BaPbF6 (R-3m, #166) / HSE / calculated min. direct gap: 5.32 eV
alpha-CuInSe2 / HSE06+D3 / calculated min. direct gap: 0.93 eV / crystallographic density Dx: 5.88 g/cm³ / signed distance to the hull of all other phases (positive above): -55 meV/atom; vs measured: band gap 1.04 eV (chalcopyrite, 300 K), density 5.65 g/cm³ (298 K)
CaBiO2Cl (Pnma, #62), NSP calculation / r²SCAN+rVV10 / calculated min. direct gap: 4.14 eV
CsRbNa2H4 (Cmc2_1, #36) / HSE / calculated min. direct gap: 3.81 eV
Te2Cl (C2/m, #12) / HSEsol / calculated min. direct gap: 0.93 eV / calculated SOC-corrected band gap: 0.75 eV / crystallographic density Dx: 5.06 g/cm³ / signed distance to the hull of all other phases (positive above): 24 meV/atom; vs measured: Te2Cl (Pnma): density 5.08 g/cm³ (single crystal, X-ray)
NaBiGa2O6 (R3, #146) / HSE / calculated min. direct gap: 1.86 eV
BaHfSe3 (Pnma, #62) / HSE / calculated min. direct gap: 1.60 eV
ZrTiO4 (Pnnm) / r²SCAN+rVV10 / calculated min. direct gap: 3.19 eV; vs measured: ZrTiO4 (alloy, Pbcn): band gap 3.65 eV (diffuse reflectance at room temperature)